Compound & Symmetry & System & Method & Remark & Result & observed \\
\hline
ZnCu3 & Fm-3m & - & PBEsol & - & lowest optical phonon at the zone centre (negative if imaginary) 164.8 cm⁻¹ & - \\
CoNiCd2 & P4/mmm & - & PBEsol & - & elastic Debye temperature 322.8 K & - \\
C-type Lu2Si2O7 & - & - & PBEsol & - & volume 12.5 Å³ per atom & volume 12.51 Å³/atom (293 K, diffraction) \\
ScTaP2 & R-3m & - & MACE-MPA-0 (machine-learned potential) & - & elastic constant C44 124.7 GPa; Poisson's ratio (Hill average) 0.203; longitudinal speed of sound in a polycrystal 5.788 km/s; transverse speed of sound in a polycrystal 3.533 km/s; elastic Debye temperature 454.5 K & - \\
ZrS2 & P2_1/m & - & PET-OMAD-S (machine-learned potential) & - & shear modulus (Hill average) 40.32 GPa; Young's modulus (Hill average) 103.2 GPa; Poisson's ratio (Hill average) 0.280; longitudinal speed of sound in a polycrystal 5.477 km/s; transverse speed of sound in a polycrystal 3.025 km/s; elastic Debye temperature 372.8 K & - \\
K3AgO2 & Ibam & - & r²SCAN+D3(BJ) & - & electron effective mass 0.74 electron masses & - \\
MgLu3O & Pm-3m & +2% biaxial strain in the (111) plane & PBEsol & without LO-TO splitting & highest zone-center phonon 352 cm⁻¹ & - \\
ZrAu & Pmma & - & HSE06 & doubtful: it includes the strain energy of another functional's geometry & formation energy -0.49 eV per atom & - \\
AgGa3As2Se2 & P-4m2 & -1.2% biaxial strain in the (110) plane & r2SCAN & - & volume 23.6 Å³ per atom & - \\
Mg2AuIn & Fm-3m & - & r2SCAN & doubtful & mean Fermi velocity 13.76 10⁵ m/s & - \\
Ti3InSi2 & P4/mmm & - & HSE06 & doubtful: it includes the strain energy of another functional's geometry & formation energy -0.44 eV per atom & - \\
Rb2PoI6 & I4/m & - & r²SCAN0+SOC & - & calculated smallest direct gap 2.536 eV & - \\